Calculated properties

1. ordered Sn0.2Si0.8C [R3m, No. 160], +1.5% biaxial strain parallel to (0001): GFN1-xTB (tight binding) cell volume per atom 12 Å3/atom
2. ZnTiO3 [Pna21]: rigid-ion Morse (force field) (remark: doubtful) cell volume per atom 10 Å3/atom
3. Ba3AgN [P6_3/mmc, No. 194]: DFT (r2SCAN) cell volume per atom 35 Å3/atom
4. Ga3N2P [P3m1, No. 156], -1.2% biaxial strain parallel to (0001): DFT (r2SCAN) cell volume per atom 14 Å3/atom
5. stannite-type CZTS: DFT (r2SCAN) cell volume per atom 20 Å3/atom; vs expt.: Cu2ZnSnS4 (I-4): volume 20.02 Å³/atom (293 K, diffraction)
6. Mg2SnSiO6 [Cm]: DFT (PBE) cell volume per atom 11 Å3/atom
7. Ge2BiSb3Te8 [Cm, No. 8], pressure: 1 GPa: DFT (r2SCAN) cell volume per atom 30 Å3/atom
8. NbSn3S8 [Cmmm], at 1.5 GPa: DFT (r2SCAN) cell volume per atom 22 Å3/atom
9. Zr2HfO6 [Immm, No. 71], pressure: 4.5 GPa: PET-OMAD-S (machine-learned potential) cell volume per atom 11 Å3/atom
10. ordered In0.25Al0.75Sb [Amm2, No. 38], uniaxial strain ε = -1% along [001]: DFT (PBE) cell volume per atom 32 Å3/atom
11. Pb4C3Ge [P-4m2, No. 115], -1.5% biaxial strain parallel to (001): revPBE+D3(BJ) cell volume per atom 22 Å3/atom
12. MoWS2Se2 [Pm, No. 6], -4.5% biaxial strain parallel to (001): SevenNet-l3i5+D3(BJ) (machine-learned potential) cell volume per atom 17 Å3/atom
13. Ca3AsSb [Pmm2, No. 25], -1% biaxial strain parallel to (001): LAK cell volume per atom 37 Å3/atom
14. ordered Ta0.5Nb0.5Sb [Imm2, No. 44], -1.6% biaxial strain parallel to (100): PET-OMAD-S (machine-learned potential) cell volume per atom 20 Å3/atom
15. titanium dioxide(B) [C2/m, No. 12], -0.75% biaxial strain parallel to (100): DFT (PBEsol) cell volume per atom 12 Å3/atom; vs expt.: unstrained TiO2 (P42/mnm): volume 10.39 Å³/atom (300 K, diffraction)
16. AlMo2W [Ama2, No. 40], uniaxial strain ε = +2.4% along [001]: EAM (force field) cell volume per atom 17 Å3/atom